DFT results

| Crystal | Symmetry | System | Functional | Remark | Result | measured |
|---|---|---|---|---|---|---|
| orthorhombic CrVO4 | - | -1.5% strain along [001], no Poisson relaxation | PW91 | - | largest on-site spin moment 2.899 Bohr magnetons | unstrained CrVO4 (CrVO4 type, Cmcm): ordered moment 2.1 μB (for Cr, neutron diffraction) |
| zinc-blende GaAs | F-43m | +4.5% shear strain between [110] and [001] | r2SCAN | - | directionally averaged hole effective mass (harmonic mean) 0.121 mₑ; energy relative to the unstrained structure 8.090 meV per atom; stress in shear 2.638 GPa | unstrained GaAs (F-43m): hole mass 0.5 m_e (averaged) |
| Se5 Te1 | C2 | - | PBE | - | wavenumber of the lowest-lying optical phonon at the Brillouin zone centre (negative if imaginary) 48.70 cm-1 | - |
| As2 Te3 | C2/m | - | PBE+D3(BJ) | - | incompressibility 35 GPa | bulk modulus 24 GPa (powder, high-pressure X-ray diffraction) |
| C1 Si1 | P63/mmc | -1% strain applied along the [11-20] axis | non-SCC DFTB (tight binding) | - | volume 11 Å^3/atom | unstrained C1 Si1 (R3m): volume 10.35 Å³/atom (diffraction) |
| As2 Hg2 Sr1 | I4/mmm | - | PET-OMat-S (machine-learned potential) | - | formation energy per atom -0.3 eV per atom | - |
| ordered Mg0.5Zn0.5O | P3m1 | ordered, space group P3m1, 17% unlike pairs | PBE | - | density ρ 4.120 g/cm^3; nearest-neighbor distance averaged over all atoms 1.995 angstrom; lattice parameter a 3.295 angstrom; c lattice constant 15.64 angstrom | - |
| B1 Co4 Y1 | P6/mmm | - | PET-OMat-S (machine-learned potential) | - | volume 12 Å^3/atom | volume 12.54 Å³/atom (diffraction) |
| Co3 Fe2 Ga1 | P4/mmm | (100) biaxial strain, ε = -1.5% | PBEsol | - | c lattice constant 8.252 angstrom; density ρ 8.992 g/cm^3; nearest-neighbor distance averaged over all atoms 2.417 angstrom; smallest first-neighbour distance of gallium 2.461 angstrom; first-shell Ga bond distance (max.) 2.461 angstrom; εzz (z normal to the (100) plane) 1.929 % | - |
| η2-AlCu | C2/m | +2.4% biaxial strain in the (100) plane, other dimensions held | PBE | - | nearest-neighbor distance averaged over all atoms 2.507 angstrom; smallest first-neighbour distance of aluminum 2.421 angstrom; first-shell Al bond distance (max.) 3.130 angstrom | - |
| HfZrCN | R3m | -0.75% biaxial strain in the (0001) plane | PET-OMAD-S (machine-learned potential) | - | volume 12 Å^3/atom | - |
| Ba1 O3 Ta1 | Pm-3m | - | PBE | - | electronic DOS in a window of about ±0.2 eV centered on the Fermi energy 0.246 states/eV per atom; Hill shear modulus 93.17 GPa; E_Hill 238.0 GPa; C11 341.4 GPa; C12 96.50 GPa; C44 77.52 GPa | - |
| Cd3 Pb1 Se4 | Cm | (100) biaxial strain, ε = +1.2% | LDA | - | energy relative to the unstrained structure 1.521 meV per atom; average in-plane stress (tensile positive) 0.834 GPa | - |
| Fe2 Ni3 | P-3m1 | (0001) biaxial strain, ε = -3% | PBE | doubtful: the run may have ended in a false, metastable or unconverged electronic or spin state | volume 11 Å^3/atom | - |
| α-quartz SiO2 | - | - | PBEsol | - | volume 12 Å^3/atom | volume 12.58 Å³/atom (diffraction) |
| Ag1 Cl2 Cu1 | P3m1 | - | GFN1-xTB (tight binding) | - | me* 0.69 mₑ | - |
| H1 Li1 | Fm-3m | - | GW (G₀W₀@LDA) | - | calculated VBM–CBM gap 4.6 eV | - |
| ordered InGa0.5Al0.5S3 | R3 | - | PBEsol | - | directionally averaged hole effective mass (harmonic mean) 0.640 mₑ | - |
| ordered W0.25Mo0.75S2 | Pmm2 | (010) biaxial strain, ε = +1.5% | HSE06@PBE | - | calculated Eg^dir 1.888 eV | - |
| ordered Ga0.125Al0.875P | Pm | - | GFN1-xTB (tight binding) | without LO-TO splitting | maximum zone-center phonon frequency (no LO-TO splitting) 385 cm-1 | - |
| B1 C2 N1 | Pmm2 | -2.25% biaxial (100) strain at constant perpendicular cell length | SevenNet-0+D3(BJ) (machine-learned potential) | without LO-TO splitting | maximum zone-center phonon frequency (no LO-TO splitting) 1183 cm-1 | - |
| ordered PbGe0.5Si0.5 | C2/m | - | PBE | - | volume 29 Å^3/atom | - |
| As1 B1 In1 P1 | Ima2 | - | LAK | doubtful: it includes the strain energy of another functional's geometry | formation energy per atom 0.1 eV per atom | - |
| ordered Li0.8Na0.2F | I4/mmm | - | PBEsol | - | lattice parameter a 2.984 angstrom; c lattice constant 20.53 angstrom; density ρ 2.648 g/cm^3; nearest-neighbor distance averaged over all atoms 1.969 angstrom; smallest first-neighbour distance of lithium 1.929 angstrom; first-shell Li bond distance (max.) 2.222 angstrom | - |